| Crystal | Symmetry | System | Functional | Remark | Result | observed |
|---|---|---|---|---|---|---|
| CoIr$_5$ | Cmmm | - | r2SCAN | - | DOS near E$_F$ (about ±0.2 eV) 1.012 states/eV per atom | - |
| stannous oxide | Pca2$_1$ | - | LAK | - | strong-absorption onset (α = 10 μm⁻¹) 3.027 eV; 589 nm reflectivity 21.93 %; refractive index n (λ = 589 nm) 2.762; k at 589 nm 0.000; refractive index n (λ = 193 nm) 1.522; k at 193 nm 1.210 | SnO (P4/nmm): refractive index 2.78 (at 589 nm) |
| Na2AgAuTe2 | Pmmn | - | HSE06 | - | calculated bandgap energy 0.4 eV | - |
| C$_{12}$H$_{12}$S$_4$ | P2$_1$/c | at 6 GPa | SevenNet-0+D3(BJ) (machine-learned potential) | - | lowest zone-centre optic mode frequency (negative when imaginary) 32.34 1/cm | - |
| scheelite LuNbO4 | I41/a | +0.8% biaxial strain in the (001) plane | PBEsol | - | m$_e$* 2.04 mₑ | - |
| KO$_6$PbTa$_2$ | Fm$\bar{3}$m | - | rSCAN | - | DOS near E$_F$ (about ±0.2 eV) 0.243 states/eV per atom | - |
| nickel(II) tungstate | P2/c | - | SevenNet-0 (machine-learned potential) | - | average volume per atom 11 Å³ per atom | volume 10.65 Å³/atom (diffraction) |
| PbZn3Te4 | R3m | - | r2SCAN | - | average volume per atom 32 Å³ per atom | - |
| Fe$_6$NiPt | P4/mmm | P4/mmm order with 67% unlike pairs | PBEsol | - | average volume per atom 12 Å³ per atom | - |
| zinc-blende GaN | F-43m | - | LDA | - | m$_e$* 0.16 mₑ | electron mass 0.15 m_e (zincblende, band edge) |
| CuAl2-type NiTa$_2$ | - | - | LDA | - | DOS near E$_F$ (about ±0.2 eV) 1.011 states/eV per atom | - |
| Fe$_4$Ni$_2$PdPt | Cmmm | - | HSE06 | - | DOS near E$_F$ (about ±0.2 eV) 0.432 states/eV per atom; DOS spin polarization near E$_F$ -55.17 %; largest local spin magnetic moment μ$_{spin}$ 3.321 μB | - |
| Ge$_2$Pb$_5$Sn$_3$ | Imm2 | +2% biaxial strain in the (010) plane, other dimensions held | PET-MAD-S 1.6 (machine-learned potential) | - | E(ε) − E(0) 7.805 meV/atom; mean in-plane stress σ$_∥$ (positive = tensile) 1.668 GPa | - |
| CaO$_5$V$_2$ | Pmmn | - | BEEF-vdW | not the ground state | magnetic moment 0.2 μB/atom | - |
| C$_6$H$_8$N$_2$O$_3$ | C2/c | - | HSE06+D3(BJ) | - | m$_e$* 2.87 mₑ | - |
| Lu2AsTe | P6_3/mmc | in the Sc2AsTe lattice | MACE-MPA-0 (machine-learned potential) | - | bulk modulus B$_0$ 113 GPa | - |
| AgTi$_2$ | Fmmm | - | optB86b-vdW | - | DOS near E$_F$ (about ±0.4 eV) 0.829 states/eV per atom | - |
| C$_4$H$_6$O$_2$ | P2$_1$/c | - | rVV10 | - | calculated direct band gap 4.813 eV | - |
| C9H5N | P-1 | +3% biaxial strain in the (010) plane, other dimensions held | HSE06+D3(BJ) | - | m$_e$* 2.22 mₑ | - |
| Se$_2$SrTe | P4mm | - | LDA | - | average volume per atom 27 Å³ per atom | - |
| In$_2$Ir | Fddd | -1.5% uniaxial strain along [100] | MACE-MPA-0 (machine-learned potential) | - | average volume per atom 20 Å³ per atom | - |
| GeSn$_4$Te$_5$ | I4 | +1% biaxial strain in the (001) plane | r2SCAN | - | ε$_{zz}$ (z normal to the (001) plane) -0.015 % | - |
| AgAl$_3$Fe$_2$ | P4/mmm | - | MACE-MPA-0 (machine-learned potential) | - | E$_f$ -0.3 eV/atom | - |
| ε-NbN | P63/mmc | - | SCAN | - | average volume per atom 11 Å³ per atom | NbN (Fm-3m): volume 10.57 Å³/atom (diffraction) |
| Al$_4$BP$_5$ | R3m | - | HSE06 | - | calculated bandgap energy 1.9 eV | - |
| Ca$_2$CoCuO$_4$ | Immm | Immm order with 50% unlike pairs | r2SCAN | doubtful | magnetic moment 0.4 μB/atom | - |
| CaGaNO | Pca21 | - | PBEsol | - | average volume per atom 14 Å³ per atom | - |
| AlAu$_2$BaGa | Pmm2 | +3.6% shear strain between [010] and [001] | r2SCAN | - | DOS near E$_F$ (about ±0.2 eV) 0.551 states/eV per atom; E(ε) − E(0) 2.495 meV/atom; σ$_{shear}$ 0.967 GPa | - |
| Mg$_2$O$_4$Pd | Cmmm | - | HSE06 | - | calculated direct band gap 3.514 eV; hole effective mass m$_h$* harmonically averaged over directions 2.002 mₑ | - |
| discandium carbide | P$\bar{3}$m1 | -1.5% biaxial strain in the (0001) plane | r2SCAN | - | lattice parameter along the a axis 3.273 Å; c 5.677 Å; volumetric mass density 3.214 g/cm³; mean nearest-neighbour (NN) spacing 2.261 Å; min. Sc–1NN distance 2.261 Å; longest Sc bond length in the first coordination shell 2.261 Å | - |
| FeS$_3$U | Cmcm | +2.4% uniaxial strain along [001] | LDA | - | magnetic moment 0.4 μB/atom | - |
| BaZrPbO5 | C2/c | - | HSE06 | - | min. Pb–1NN distance 2.042 Å; longest Pb bond length in the first coordination shell 2.046 Å | - |